Q: What does AM05 give for Li8HfO6 in R-3, No. 148 (+1.6% (0001) biaxial strain)?
A: The theoretical Eg is 5.36 eV.

Task: estimate the DFT (PBEsol) result for MnTaNbO6 in P42nm, No. 102.
Answer: volumetric mass density 6.785 g/cc, average nearest-neighbor distance 1.998 Å, a 4.747 Å, unit cell dimension c 9.228 Å and mean Mn-site bond distance (CN = 6) 2.119 Å

Q: What does DFT (PBEsol) give for BaAl2ZrO6 in R32 (at 1.5 GPa)?
A: The relative volume variation is -0.841 %.

Q: What does CHGNet 0.3.0 (machine-learned potential) give for CuGaS2 (copper gallium sulfide) in P4/mmm, No. 123 (+1% uniaxial deformation along [001])?
A: The lowest ω_opt(Γ) (< 0 if imaginary) is -167.6 cm-1.

Task: estimate the DFT (PBEsol) result for rhombohedral bismuth ferrite in R3c, No. 161 (+2.4% (0001) biaxial strain).
Answer: a 5.677 Å, unit cell dimension c 13.40 Å, volumetric mass density 8.335 g/cc, average nearest-neighbor distance 2.025 Å, minimum distance from Fe to its nearest neighbors 1.954 Å and largest Fe–ligand distance in the first coordination shell 2.140 Å
In the lab, unstrained BiFeO3 (R3c) shows a density of 8.37 g/cm³. In the lab, unstrained BiFeO3 (R3c) shows a = 5.572, c = 13.835 Å (10 K, diffraction).

Q: What does DFT (PBE) give for Sc3GaO6 in R3, No. 146 (remark: doubtful)?
A: The directional harmonic mean hole mass ⟨1/mh*⟩⁻¹ is 1.278 mₑ.

Q: What does DFT (PBE) give for ordered Hf0.75Zr0.25O2 in Pmm2, No. 25 (-2.4% (100) biaxial strain)?
A: The largest Zr–ligand distance in the first coordination shell is 2.105 Å and the strain along the (100) plane normal is 1.938 %.

Task: estimate the PET-OMat-S (machine-learned potential) result for NbFeSb (niobium iron antimonide) in F-43m, No. 216.
Answer: longitudinal wave speed cL in a polycrystal 5.565 km s⁻¹, isotropic aggregate VS 3.229 km s⁻¹ and Debye characteristic temperature from elastic data 409.7 K
Experimentally, it has a Debye temperature of 375 K (polycrystal, calorimetric, C/T vs T² fit below 11 K).

Task: estimate the PET-OMat-S (machine-learned potential) result for Cr2Fe2Ni in Fmm2, No. 42.
Answer: isotropic shear modulus μ (Hill approximation) 61.31 GPa and polycrystalline Young's modulus (Hill) 164.8 GPa

Q: What does DFT (PBE) give for PtNiSi2 in Pmc21, No. 26 (external pressure of 5 GPa)?
A: The mean atomic volume is 13.5 Å³ per atom.

Q: What does DFT (PBE) give for ZrTiN2 in P4/mmm?
A: The average DOS within approximately ±0.2 eV of the Fermi level is 0.433 states/eV per atom, the Fermi velocity averaged over the Fermi surface is 7.032 10⁵ m/s and the relative energy vs. the P2/m polymorph is 22.70 meV/atom.

Q: What does DFT (PBEsol) give for Nb2MoGeSi5 in Cm?
A: The formation energy per atom is -0.52 eV per atom.

Q: What does HSE06@PBE give for Ga5P2As3 in Cm (+3% uniaxial strain along [100])?
A: The theoretical Eg is 1.52 eV.
When unstrained GaAs0.6P0.4 (alloy, F-43m) is measured, the band gap is 1.91 eV (300 K).

Task: estimate the DFT (PBEsol) result for VZn3 in Pm-3m, No. 221 (-1.5% (001) biaxial strain).
Answer: average DOS within approximately ±0.2 eV of the Fermi level 0.491 states/eV per atom and Fermi velocity averaged over the Fermi surface 3.594 10⁵ m/s

Task: estimate the DFT (PBEsol) result for KLaTi2O6 in P4/mmm, No. 123.
Answer: mean atomic volume 11.8 Å³ per atom

Q: What does PBE+U give for NaTl2CoF6 in P-1, No. 2?
A: The mean atomic volume is 15.8 Å³ per atom.

Q: What does SevenNet-0 (machine-learned potential) give for perovskite Ti3AlC?
A: The mean atomic volume is 14.6 Å³ per atom.

Q: What does PET-OMat-S+D3(BJ) (machine-learned potential) give for CdCl2 (cadmium chloride) in R-3m, No. 166 (-1.5% uniaxial deformation along [1-100])?
A: The E_strain is 0.768 meV/atom and the axial stress under uniaxial loading (tensile positive) is -0.652 GPa.

Q: What does SevenNet-l3i5+D3(BJ) (machine-learned potential) give for Mg4Al6O12S in I-43m, No. 217 (using the Cd4Al6O12S cell parameters)?
A: The K0 is 69 GPa.

Task: estimate the DFT (PBE) result for Sr2MnFeO6 in P4/mmm, No. 123 (-0.75% (001) biaxial strain).
Answer: average DOS within approximately ±0.2 eV of the Fermi level 0.161 states/eV per atom, spin polarization P close to the Fermi level 16.03 % and maximum spin magnetic moment on a single atom 3.408 μ_B

Task: estimate the WC result for SnBi in Pm-3m, No. 221 (remark: doubtful: it includes the strain energy of another functional's geometry).
Answer: relative energy vs. the Cmce polymorph 45.31 meV/atom

Q: What does DFT (PBE) give for stannite CFTS (+3% uniaxial deformation along [110])?
A: The a is 5.568 Å, the unit cell dimension c is 10.54 Å, the volumetric mass density is 4.373 g/cc, the average nearest-neighbor distance is 2.337 Å, the minimum distance from S to its nearest neighbors is 2.305 Å and the largest S–ligand distance in the first coordination shell is 2.528 Å.
In experiments on unstrained Cu2FeSnS4 (stannite, I-42m), a = 5.453, c = 10.747 Å. In experiments on unstrained Cu2FeSnS4 (stannite, I-42m), the density is 4.4 g/cm³ (average for mineral).

Task: estimate the DFT-LDA result for ilmenite-type manganese metastannate (-1.5% (0001) biaxial strain).
Answer: magnetic moment 0.00 μB/atom

Q: What does HSEsol give for ordered Ge0.75Si0.25 in R3m, No. 160 (+2.4% (11-20) biaxial strain) (remark: doubtful: the step to a band edge, which was taken from another method's bands, may not hold here)?
A: The theoretical Eg^dir is 0.653 eV.